SnZrHfO5 (#14) / r2SCAN+rVV10 / E_f: -3.21 eV/atom
VCu3S3 (#1) / a learned potential, on a structure that the potential relaxed and DFT didn't / MLIP-relaxed volume (no DFT relaxation): 15.22 A^3/atom / formation energy from a machine-learning potential on its own relaxed structure without DFT relaxation: -0.489 eV/atom / MLIP energy above competing phases (MLIP-relaxed structure, no DFT relaxation): 109 meV atom⁻¹
Al2O3 (#166) / HSE06 / calculated minimum direct band gap: 4.19 eV; vs lab value: Al2O3 (α, R-3c): band gap = 8.8 eV (300 K)
NdRuSi2 (P21/m), (010) surface / r²SCAN / surface formation energy: 1.56 J m⁻²
GaMoO3 (R-3), transition: Néel / HSE06 fit to orders / mean-field T_N from exchange constants fitted to magnetic orderings in HSE06: 2321 K / θCW (HSE06, fit to magnetic configurations): -2436 K / magnon bandwidth from HSE06 energy mapping: 396 meV / spin-wave speed c from a spin model fitted to HSE06 energies of magnetic orderings: 125.5 km s⁻¹
LiCrN2 (I-42d) / r²SCAN / E_f: -0.58 eV/atom
CaBr2O6 (#43) / r²SCAN / mean atomic volume: 14.7 A^3/atom
Ga2YLaO6 (#82) / r2SCAN+rVV10 / net magnetic moment μ: 0.00 Bohr magnetons per atom
Sc2Ge2NF13 (#2) / r2SCAN+rVV10 / G-modulus: 24 GPa / elastic modulus (E): 58 GPa
Co12Y2P7 (#174) / r²SCAN / max. atomic moment: 1.44 μB / μ0M: 0.43 T / magnitude of the spin polarisation P at the Fermi energy: 76 % / FM stabilisation energy against the most favourable competing order: 45 meV per magnetic atom; vs lab value: saturation moment per atom = 0.1762 μB (powder, 1.4 K, pulsed-field magnetisation up to 56 T)
Al3LaN4 (#121) / r²SCAN / net magnetic moment μ: 0.00 Bohr magnetons per atom
Ga20Sr7O34Cl6 (#148) / r²SCAN / incompressibility: 84 GPa
MgAl4V3O16B4 (#6) / r2SCAN+U / incompressibility: 175 GPa
LiBa2BiO (P4/mmm), (101) surface / r2SCAN+rVV10 (remark: perhaps lowered by a distortion) / surface formation energy: 0.84 J m⁻²
WTiO5 (#14) / r2SCAN+rVV10 / net magnetic moment μ: 0.00 Bohr magnetons per atom
GaLiGe3 (#26) / r²SCAN / E_f: -0.14 eV/atom
NaNbO3 (R3c) / r²SCAN / incompressibility: 119 GPa; vs lab value: NaNbO3 (Pbcm): bulk modulus = 157.5 GPa (298 K)
FeScC (#131) / r²SCAN / E_f: -0.29 eV/atom
Nb2Ti2La3Ba2O15 (#165) / r²SCAN / ρ_calc: 6.26 g cm⁻³ / energy relative to the most stable decomposition products: 17 meV atom⁻¹ / cohesive energy of the solid: 6.80 eV/atom / N(EF): 0.16 per eV per atom
CuFeO2 (I41cd) / r2SCAN+U / calculated band-gap energy: 1.34 eV; vs lab value: CuFeO2 (R-3m): band gap = 1.5 eV (p-type)
Cd3Cu2O5 (#15) / r2SCAN+U / mean atomic volume: 11.9 A^3/atom
ScZnLiN2 (#156) / r²SCAN / net magnetic moment μ: 0.00 Bohr magnetons per atom
Co3Se4 (C2/c) / r²SCAN / G-modulus: 50 GPa / elastic modulus (E): 126 GPa
Ti3SiC2 (#194) / r²SCAN / critical shear strain γc at peak stress: 12 % / ideal shear strength on the (001) plane along the a axis: 14.7 GPa